First-principles data

ZnCaSrN2 (space group I4mm) by HSE06 => cell parameter a 3.728 Å, lattice parameter c 12.70 Å, ρ 4.160 g/cm^3, mean NN distance 2.079 Å, average distance from Sr to its 5 nearest neighbors 2.614 Å
Mg2PbSnSe4 (space group Pmm2), neutral Se vacancy (site 3 of 4), 32-atom cell by HSE06 => average nearest-neighbor outward relaxation at the defect site -0.049 Å, largest displacement magnitude among host-lattice atoms 0.368 Å
B11 AuTi, Pd(Au) defect, substituted fraction x = 1/16 by HSE06 => substitution energy -0.41 eV
Hg2Zn2BeTe5 (space group Pm) by r2SCAN => harmonic average of the effective mass of holes over crystal directions 0.167 m0, median of the optical transition energies 4.142 eV, mixing enthalpy with respect to R3m BeZn4Te5 and R3m BeHg4Te5 7.303 meV/atom
Ti2TaSiC4 (space group P3m1) by HSE06 => D(E) averaged from about 0.4 eV below to about 0.4 eV above E_F 0.181 states/eV per atom
In3Ca4 (space group R-3), V(Ca) (q = 0) defect (next to 8 Ca and 6 In), 28-atom supercell, In-rich conditions by PET-MAD-S 1.6 (machine-learned potential) => formation enthalpy -0.59 eV
Zn2NBr (space group Pna21), P substituting for N, 1 in 8 by LDA => theoretical maximum bandgap in the neighbourhood of the Fermi energy 1.573 eV, theoretical highest occupied to lowest unoccupied eigenvalue gap 1.573 eV; vs measured: undoped Zn2NBr (Pna21): band gap = 3.28 eV
NiCoCr6Nb2Ta2 (space group P2/m) by SevenNet-l3i5 (machine-learned potential) => V/N 13.7 Å3/atom
CoBaSi (space group P4/nmm) by r2SCAN+rVV10 => D(E) averaged from about 0.2 eV below to about 0.2 eV above E_F 0.494 states/eV per atom, spin polarisation of the electronic states near the Fermi level -35.25 %, largest on-site spin moment 0.047 μB
Mn2Fe5Co (space group P-6m2), (11-20) surface, 3.7 Å film by PBEsol (remark: doubtful: the cells may differ in a second way, such as a distortion that only some of them made, so their differences needn't come from the stated change) => D(E) averaged from about 0.2 eV below to about 0.2 eV above E_F 1.196 states/eV per atom, spin polarisation of the electronic states near the Fermi level -18.85 %, largest on-site spin moment 3.516 μB
ULa3As4 (space group Pm-3m) by r2SCAN+SOC (remark: doubtful: the cells may be in different spin or electronic states, so their differences needn't come from the stated change) => largest on-site spin moment 2.156 μB, max. abs. orbital moment on a single atom 3.841 μB
Zn3CdMgTe5 (space group Cm), (010) face, film 4.4 angstroms in thickness by WC (remark: doubtful: it includes the strain energy of another functional's geometry) => surface energy 0.30 J m⁻²
zirconium disulphide (ZrS2), Se(S) defect in a sheet, 3.12% Se doping by PBEsol => electron affinity χ 5.35 eV
Cd3Mg2S4Te (space group R3m), V(Mg) (q = 0) defect (next to 1 S and 3 Te), 40-atom cell, μ_i = μ_i(pure element) by SevenNet-l3i5 (machine-learned potential) => formation enthalpy 2.83 eV
GaPd2Mn, thin (100)-oriented layer, t_film ≈ 8 Å, surface ∥ parent {110}_tet, Cd replacing the outermost Ga by r2SCAN => net spin moment 1.16 μB/atom
Ni3Ti2Si4 (space group P-3m1), Hf(Ti) defect, substituted fraction x = 1/8 by HSE06 => D(E) averaged from about 0.4 eV below to about 0.4 eV above E_F 0.290 states/eV per atom
GeSi3C3Sn (space group Amm2), As(C) defect (4-fold site), substituted fraction x = 1/12 by LDA (remark: doubtful: it includes the strain energy of another functional's geometry) => substitution energy 1.18 eV
Cr5B2Ge (space group I4/mcm), V(B) (q = 0) defect, 32-atom cell, μ_i = μ_i(pure element) by r2SCAN => formation enthalpy 2.30 eV
Hg3SnSe4 (space group I-42m), Au(Hg) defect (site 2 of 2), substituted fraction x = 1/12 by SCAN+rVV10 => theoretical highest occupied to lowest unoccupied eigenvalue gap 0.000 eV
SrGa2Se2Te2 (space group Cccm), Sb substituting for Se, 1 in 8 by HSE06 (remark: doubtful: it includes the strain energy of another functional's geometry) => substitution energy 2.28 eV
Al4RhIr2 (space group P2/m) by r2SCAN => enthalpy of formation -0.95 eV/atom
InAgAuPd (space group I-4m2), (100) face, film 8.3 angstroms in thickness by optPBE-vdW => D(E) averaged from about 0.2 eV below to about 0.2 eV above E_F 0.401 states/eV per atom
GaMo2C MAX phase (space group P63/mmc), Si(C) defect, substituted fraction x = 1/8 by MACE-MPA-0 (machine-learned potential) => substitution energy 1.88 eV
Zr4CN3 (space group P-3m1) by PBEsol => elastic constant C33 538.0 GPa, elastic constant C44 126.2 GPa, ν (Hill average) 0.246, v_L (polycrystal) 7.969 km/s, v_t (polycrystal) 4.626 km/s, Θ_D (elastic) 667.0 K